C8H4N2 (P21/c): calculated and measured properties

Volume
- calculated, rVV10: 10.94 Å³/atom
- calculated, r2SCAN+D3(BJ): 10.95 Å³/atom
- calculated, r2SCAN+rVV10: 10.83 Å³/atom
- calculated, PET-OMat-S+D3(BJ) (machine-learned potential): 10.93 Å³/atom
- calculated, HSE06+D3: 11.41 Å³/atom
- expt.: 11.77 Å³/atom (293 K, diffraction)